trigonal AlGa₇Se₆S₂ (No. 156), neutral Se vacancy (site 6 of 6), 48-atom cell, chemical potentials of the pure elements by PET-OMAD-S+D3(BJ) (machine-learned potential) => energy of formation 2.7 eV
tetragonal SnTi₂Mg (No. 123), substitutional In impurity at the Mg site, on 1 of 8 sublattice sites by PET-OMAD-S (machine-learned potential) => substitution energy -0.3 eV
monoclinic AlInPSb (No. 9), substitutional Sn impurity at the Sb site, on 1 of 8 sublattice sites by GGA-PBEsol (remark: doubtful) => net spin magnetisation per cell 0.329 μ_B, maximum local spin moment 0.045 μ_B
monoclinic Ni₃PdMn (No. 5) by GGA-PBEsol => magnetic moment per atom 1.1 μ_B/atom
rhombohedral In₇P₃As₄ (No. 146) by LDA => calculated energy of the lowest unoccupied state relative to the highest occupied state 0.000 eV
hexagonal AgMg₃Ca₂(10-10) (No. 194), film thickness 10.5 Å by r²SCAN => surface energy per unit area 0.7 J m⁻²
HfAuAg (P4/mmm) by r2SCAN+SOC => N(E) within ~0.2 eV of EF 0.458 states/eV per atom
tetragonal Zn₄Ba₄N (No. 139), substitutional Sr impurity at the Ba site, on 1 of 16 sublattice sites by r²SCAN => N(E) within ~0.4 eV of EF 0.684 states/eV per atom
Co5Pt2Pd (Pmm2), Ga substituting for Pt (next to 6 Co, 4 Pd and 2 Pt), 1 in 8 by r²SCAN => N(E) within ~0.4 eV of EF 0.806 states/eV per atom, electron spin polarization in an energy window around EF -65.81 %, net spin magnetisation per cell 42.14 μ_B, maximum local spin moment 2.108 μ_B
CaMg5As4 (P-3m1), (11-20) surface, 4.3 Å film by PET-OMAD-S (machine-learned potential) => surface energy per unit area 0.7 J m⁻²
HfS2 (Fd-3m), neutral O interstitial, 24-atom cell, S-rich by vdW-DF (remark: doubtful: it includes the strain energy of another functional's geometry) => energy of formation -0.9 eV
monoclinic Ga₂Ni₅Pt₂(110) (No. 12), film thickness 13.5 Å by r²SCAN => avg. NN distance rNN 2.458 Å, z_max − z_min of the slab's atomic positions 12.80 Å, shortest interatomic contact 2.385 Å
rhombohedral Hf₃C₂(11-20) (No. 166), film thickness 4.9 Å by HSE => N(E) within ~0.2 eV of EF 0.414 states/eV per atom
trigonal Pb₆SSe₂Te₃ (No. 156), neutral Pb vacancy (site 4 of 6), 36-atom cell, chemical potentials of the pure elements by MACE-MPA-0 (machine-learned potential) => energy of formation 1.4 eV
wolframite-type MoMgO₄ by r²SCAN => volume per atom 11 A^3/atom [experiment: MoMgO4 (C2/m): volume = 13.23 Å³/atom (293 K, diffraction)]
tetragonal Hf₅CN₄(110) (No. 139), film thickness 9.0 Å by r²SCAN => N(E) within ~0.2 eV of EF 0.240 states/eV per atom